double perovskite Cs<sub>2</sub>NaSmCl<sub>6</sub>, external pressure of 4 GPa by MACE-MPA-0 (machine-learned potential) → average volume per atom 28.7 Å³ per atom
Au3Ni4 [C2/m] by PBEsol → average volume per atom 13.3 Å³ per atom
gadolinium cobalt germanide GdCoGe<sub>3</sub> [I4mm] by HISS → average volume per atom 17.2 Å³ per atom
SnPt2SeS2 [C2/m] by r2SCAN+rVV10 → average volume per atom 20.5 Å³ per atom
L12 VRh<sub>3</sub>, under biaxial strain of +0.8% in the (001) plane by MS-PBEl → average volume per atom 13.5 Å³ per atom; vs observed: unstrained VRh3 (Pm-3m): volume 13.66 Å³/atom (diffraction)
Se<sub>2</sub>S [P1], under biaxial strain of -3.6% in the (001) plane by rev-vdW-DF2 → average volume per atom 27.4 Å³ per atom
Rh3Ni5 [Cmmm] by PBEsol → average volume per atom 11.6 Å³ per atom
MoF<sub>6</sub> (molybdenum(VI) fluoride) [P-31m], external pressure of 0.5 GPa by HSE06+D3 → average volume per atom 14.4 Å³ per atom; vs observed: MoF6 (Pnma) at ambient pressure: volume 14.16 Å³/atom (diffraction)
C10H12P2O4 [P-1] by MACE-MPA-0+D3(BJ) (machine-learned potential) → average volume per atom 10.6 Å³ per atom
scandium vanadium phosphide Sc<sub>4</sub>VP<sub>5</sub> [Immm] by PBEsol → average volume per atom 17.1 Å³ per atom
Cr-Au-Ni compound CrAu<sub>2</sub>Ni [I-4m2] by SevenNet-l3i5 (machine-learned potential) → average volume per atom 15.6 Å³ per atom
calcium aluminum chromium fluoride Ca<sub>2</sub>AlCrF<sub>10</sub> [P-1], external pressure of 6 GPa by PBEsol → average volume per atom 11.6 Å³ per atom
Mo-Ru-Co compound Mo<sub>2</sub>Ru<sub>7</sub>Co<sub>3</sub> [Pm] by r²SCAN (remark: doubtful) → average volume per atom 13.1 Å³ per atom
palladium germanide Pd<sub>2</sub>Ge [P4/nmm] by PBEsol → average volume per atom 15.2 Å³ per atom
V-Pd compound VPd<sub>3</sub> [P6<sub>3</sub>/mmc], under biaxial strain of +0.75% in the (0001) plane by SevenNet-0 (machine-learned potential) → average volume per atom 14.9 Å³ per atom; vs observed: unstrained VPd3 (I4/mmm): volume 14.34 Å³/atom (diffraction)
Ca4H6BrCl [C2/m] by SevenNet-0 (machine-learned potential) → average volume per atom 14.7 Å³ per atom
As<sub>2</sub>S<sub>2</sub>Se [R-3m] by HSE06+D3 → average volume per atom 21.2 Å³ per atom
stannite-type Cu<sub>2</sub>HgGeS<sub>4</sub>, under uniaxial strain of +2% in the [100] direction by r²SCAN → average volume per atom 20.0 Å³ per atom; vs observed: unstrained Cu2HgGeS4 (I-42m): volume 19.84 Å³/atom (diffraction)
LiCu<sub>2</sub>TaSeS<sub>3</sub> [Imm2] by r²SCAN → average volume per atom 23.3 Å³ per atom
ordered Zr<sub>0.5</sub>Ti<sub>0.5</sub>AsSe [C2/m] by PET-OMAD-S (machine-learned potential) → average volume per atom 18.7 Å³ per atom
Zr-Pt compound ZrPt<sub>8</sub> [I4/mmm] by r²SCAN → average volume per atom 15.8 Å³ per atom
Sc4Ir2Tl [R-3m] by PBEsol → average volume per atom 19.7 Å³ per atom
Na5NpO6 [C2/m], +1.5% biaxial strain in the (100) plane by PBEsol → average volume per atom 13.2 Å³ per atom; vs observed: unstrained Na5NpO6 (C2/m): volume 13.07 Å³/atom (298 K, diffraction)
Hf-Zr-Ti-Sn compound Hf<sub>2</sub>ZrTi<sub>3</sub>Sn<sub>3</sub> [Amm2] by r2SCAN+SOC → average volume per atom 20.5 Å³ per atom
Au2B2S2TeSe [C2] by r²SCAN → average volume per atom 19.0 Å³ per atom
Ge<sub>2</sub>Sb<sub>2</sub>Se<sub>5</sub> [Cm], under uniaxial strain of +0.5% in the [100] direction by SevenNet-l3i5 (machine-learned potential) → average volume per atom 27.3 Å³ per atom
BaAl2ZrO6 [P21/c], at 2.5 GPa by PBEsol → average volume per atom 13.3 Å³ per atom
magnesium cadmium mercury telluride Mg<sub>3</sub>Cd<sub>2</sub>HgTe<sub>6</sub> [Cm], under uniaxial strain of -1.5% in the [100] direction by PET-MAD-S 1.6 (machine-learned potential) → average volume per atom 34.4 Å³ per atom
RuO<sub>4</sub> (ruthenium tetraoxide) [C2/c], external pressure of 1.5 GPa by LDA → average volume per atom 12.6 Å³ per atom
SrNiO<sub>3</sub> (strontium nickelate) [P6<sub>3</sub>mc] by r²SCAN → average volume per atom 12.0 Å³ per atom
CS<sub>2</sub> (carbon bisulfide) [Cmce], external pressure of 1 GPa by LDA → average volume per atom 20.3 Å³ per atom
Ga3In3As4Sb2 [P3m1] by SCAN+rVV10 → average volume per atom 27.2 Å³ per atom